| Formula | Symmetry | Case | experimental value | Theory | Remark | Result |
|---|---|---|---|---|---|---|
| monoclinic MnLaF5 | #15 | - | - | LDA | not the ground state | largest spin moment on one atom 4.862 μB |
| orthorhombic NiCdF4 (010) surface | #65 | thickness t = 10.4 Å | - | LDA+U | - | largest spin moment on one atom 1.757 μB |
| Cu2NiO3 | Pmmn | (100) surface, 3.9 Å film | - | r²SCAN | not the ground state | largest spin moment on one atom 1.667 μB |
| Ti3Pt2Zn | Pmma | - | - | r²SCAN | doubtful | largest spin moment on one atom 0.597 μB |
| CuSr2Ba | - | thin film exposing the (11-20) face, thickness ≈ 9 Å, indices referred to the ordered cell, Eu substituted for the outermost Ba | - | HSE06 | - | largest spin moment on one atom 7.339 μB |
| monoclinic CoYF5 | #15 | - | - | PBEsol | - | largest spin moment on one atom 2.607 μB |
| elpasolite NiNaRb2F6 | - | - | - | r²SCAN | - | largest spin moment on one atom 2.182 μB |
| RbEuS2O8 | C2/c | - | - | r²SCAN | - | largest spin moment on one atom 5.882 μB |
| tetragonal Ti2CaSrN4 | #99 | neutral vacancy on the titanium sublattice (V_Ti) (site 1 of 2), 32-atom simulation cell | - | mBJ | - | largest spin moment on one atom 0.658 μB |
| Fe | Fm-3m | - | Fe (fcc, Fm-3m): ordered moment 0.7 μB (for Fe, metastable fcc phase) | HSE06 | doubtful | largest spin moment on one atom 2.900 μB |
| tetragonal TcCoSr2O6 (100) surface | #87 | thickness t = 5.5 Å | - | PBEsol | not the ground state | largest spin moment on one atom 2.231 μB |
| akimotoite (MgSiO3) | R-3 | Re substituting for Si, 1 in 8 | - | r²SCAN | doubtful: differences from other cells or methods may come from unequal k-meshes, smearings or other settings | largest spin moment on one atom 1.681 μB |
| rhombohedral SnIn2CaO6 | #146 | neutral vacancy on the indium sublattice (V_In) (site 1 of 2), 30-atom simulation cell | - | PBEsol+SOC | doubtful: the cell, or its vacuum, may be too small for this result | largest spin moment on one atom 0.770 μB |
| tetragonal NbSmNaKO5 | #129 | - | - | PBEsol | - | largest spin moment on one atom 4.991 μB |
| CsNiI3 | P63/mmc | (10-10) surface, 6.8 Å film | - | LDA+U+SOC | not the ground state | largest spin moment on one atom 1.457 μB |
| delafossite CuYO2 | #166 | molybdenum at the copper position (Mo_Cu), 1/13 substitution | - | PBEsol | doubtful: two programs disagree under PBEsol | largest spin moment on one atom 2.287 μB |
| Ga8Se3S5 | P1 | neutral Ga vacancy (site 1 of 8), 32-atom cell | - | PBEsol+D3(BJ) | - | largest spin moment on one atom 0.072 μB |
| trigonal Mn3Se4Te2 | #156 | - | - | HISS | - | largest spin moment on one atom 4.077 μB |
| cubic BiMg15Te16 | #217 | - | - | PBEsol+SOC | doubtful | largest spin moment on one atom 0.080 μB; largest orbital moment on one atom, in size 0.135 μB |
| GdAlO3 | Imma | - | GdAlO3 (Pnma): ordered moment 6.1 μB (for Gd, below 0.83 of the Néel temperature, neutron diffraction) | r²SCAN | - | largest spin moment on one atom 6.756 μB |
| monoclinic IrRb4O4 | #12 | - | - | HSE06 | - | largest spin moment on one atom 1.433 μB |
| HfPtSi | Pnma | Mn substituting for Si, 1 in 8 | - | PBEsol | - | largest spin moment on one atom 2.731 μB |
| tetragonal MnRb2F5 | #123 | - | ordered moment 3.3 μB (for Mn, neutron powder diffraction) | r2SCAN+rVV10 | - | largest spin moment on one atom 3.402 μB |
| Sr4PbS5 | I4/mmm | Sb substituting for S (next to 6 Sr), 1 in 25 | - | r²SCAN | doubtful | largest spin moment on one atom 0.511 μB |
| tetragonal Na5HCl4 | #139 | neutral vacancy on the sodium sublattice (V_Na) (next to 2 Cl and 4 H), 30-atom simulation cell | - | r²SCAN | doubtful | largest spin moment on one atom 0.854 μB |
| rhombohedral Al6BAs7 | #160 | neutral vacancy on the arsenic sublattice (V_As) (site 4 of 7), 56-atom simulation cell | - | r²SCAN | - | largest spin moment on one atom 0.096 μB |
| trigonal AlMnTlF6 | #149 | - | - | vdW-DF2 | - | largest spin moment on one atom 4.546 μB |
| rhombohedral NiLaO3 | #167 | - | - | HSEsol | - | largest spin moment on one atom 1.188 μB |
| trigonal Fe2NaK3O8 | #164 | - | - | vdW-DF-cx | - | largest spin moment on one atom 1.288 μB |
| HfMoZr6O16 | I222 | - | - | PBEsol | doubtful: two programs disagree under PBEsol | largest spin moment on one atom 1.544 μB |
| Sr3V2O8 | R-3m | Sn substituting for V, 12.5% Sn | - | r²SCAN | doubtful: the cell's symmetry or starting geometry may have kept it from a lower structure | largest spin moment on one atom 0.322 μB |
| monoclinic CdV2Br6 | #12 | two-dimensional (2D) nanosheet, 1L nanosheet | - | LDA | not the ground state | largest spin moment on one atom 2.841 μB |